| Compound | Space group | System | experiment | Method | Remark | Result |
|---|---|---|---|---|---|---|
| tetragonal Cu$_{2}$AuZn$_{3}$ | P4/mmm | - | - | LDA | - | density of states N(E) averaged over approximately E$_{F}$ ± 0.2 eV 0.243 states/eV per atom |
| tetragonal Zn$_{2}$GaPN$_{4}$ | I$\bar{4}$ | +2% isotropic strain within the (001) plane | - | r2SCAN+D4 | - | average volume per atom 11 A^3/atom |
| tetragonal ordered Ta$_{0.5}$Nb$_{0.5}$Pd | P4mm | cell parameters taken from TaVPd$_{2}$ | - | HSE06 | - | calculated VBM–CBM gap 0.0 eV |
| tetragonal titanium orthosilicate (TiSiO$_{4}$) | I$\bar{4}$ | - | - | SevenNet-l3i5 (machine-learned potential) | - | compression modulus 104 GPa |
| Al7NP6 | I-4m2 | on the lattice of Ga7NP6 | - | LDA | - | calculated VBM–CBM gap 1.3 eV |
| TiS2 | P63mc | +1.6% biaxial strain in the (0001) plane | - | r2SCAN+D3(BJ) | without LO-TO splitting | top zone-centre optical mode 387 cm-1 |
| orthorhombic HfTi$_{2}$C$_{2}$ | Immm | - | - | r2SCAN+SOC | - | average volume per atom 13 A^3/atom |
| orthorhombic ScIn$_{2}$AlN$_{4}$ | Amm2 | P = 12 GPa | - | r2SCAN | - | lowest ω$_{opt}$(Γ) (< 0 if imaginary) 77.34 cm-1; direction-averaged lattice contribution to the thermal conductivity at 300 K 54.32 W m⁻¹ K⁻¹; direction-averaged lattice contribution to the thermal conductivity at 300 K with every element isotopically pure 54.66 W m⁻¹ K⁻¹ |
| orthorhombic indium arsenate (InAsO$_{4}$) | Cmmm | - | - | SevenNet-0 (machine-learned potential) | without LO-TO splitting | top zone-centre optical mode 762 cm-1 |
| La2RuTe | R-3m | - | - | PBEsol | - | compression modulus 64 GPa |
| rhombohedral AlRhH$_{6}$ | R$\bar{3}$m | - | - | PBEsol | - | formation energy per atom 0.2 eV atom⁻¹ |
| rhombohedral Nb$_{4}$Rh | R$\bar{3}$m | - | - | r2SCAN | - | phonon contribution to the basal-plane electrical resistivity at 300 K 23.98 micro-ohm cm; phonon-limited electrical resistivity ρ$_{c}$ at 300 K 23.18 micro-ohm cm; EPC constant λ 0.532; electronic mean free path ℓ at 300 K 4.634 nm |
| orthorhombic Ag$_{2}$SnGeTe$_{4}$ | Fmm2 | - | - | HSE06 | doubtful | calculated min. direct gap 0.584 eV |
| hexagonal W$_{3}$Ta$_{2}$C$_{5}$ | P$\bar{6}$m2 | - | - | HSE06 | - | calculated VBM–CBM gap 0.0 eV |
| tetragonal LaVO4 | I41/amd | - | LaVO4 (P21/c): volume 13.90 Å³/atom (293 K, diffraction) | TPSS | - | average volume per atom 15 A^3/atom |
| tetragonal zinc aluminum selenide (ZnAl$_{2}$Se$_{4}$) | I$\bar{4}$2m | - | ZnAl2Se4 (I-4): volume 23.58 Å³/atom (diffraction) | HSE06 | - | average volume per atom 24 A^3/atom |
| monoclinic Cu$_{2}$MgSiSe$_{2}$Te$_{2}$ | C2 | - | - | mBEEF | doubtful: it includes the strain energy of another functional's geometry | formation energy per atom -0.5 eV atom⁻¹ |
| MoSi2-type AlAu$_{2}$ | I4/mmm | - | - | PET-OMat-S (machine-learned potential) | without LO-TO splitting | top zone-centre optical mode 182 cm-1 |
| hexagonal TaZrCGe | P$\bar{6}$m2 | cell parameters taken from HfZrCGe | - | PBEsol | - | phonon contribution to the basal-plane electrical resistivity at 300 K 39.92 micro-ohm cm; phonon-limited electrical resistivity ρ$_{c}$ at 300 K 118.9 micro-ohm cm; EPC constant λ 0.938; electronic mean free path ℓ at 300 K 2.907 nm |
| tetragonal ordered In$_{2.5}$Ga$_{0.5}$S$_{4}$ | I$\bar{4}$ | P = 4 GPa | - | LDA | - | calculated VBM–CBM gap 0.0 eV |
| monoclinic Mg$_{2}$ZnI$_{6}$ | C2/m | - | - | r2SCAN+D3(BJ) | doubtful | hole conductivity effective mass (directional harmonic mean) 0.765 mₑ |
| rhombohedral Hg$_{2}$Zn$_{3}$SSe$_{4}$ | R3m | (11$\bar{2}$0) plane strained biaxially by +3.6%, remaining dimensions unchanged | - | Stillinger-Weber (force field) | - | strain energy E$_{s}$ 28.24 meV atom⁻¹; mean in-plane stress σ$_{∥}$ (positive = tensile) 4.936 GPa |
| tetragonal ordered IrIn$_{0.2}$Al$_{0.8}$ | P4/mmm | - | - | r2SCAN | - | formation energy per atom -0.9 eV atom⁻¹ |
| AgHg2Cu3 | P-3m1 | - | - | PBEsol | without LO-TO splitting | top zone-centre optical mode 172 cm-1 |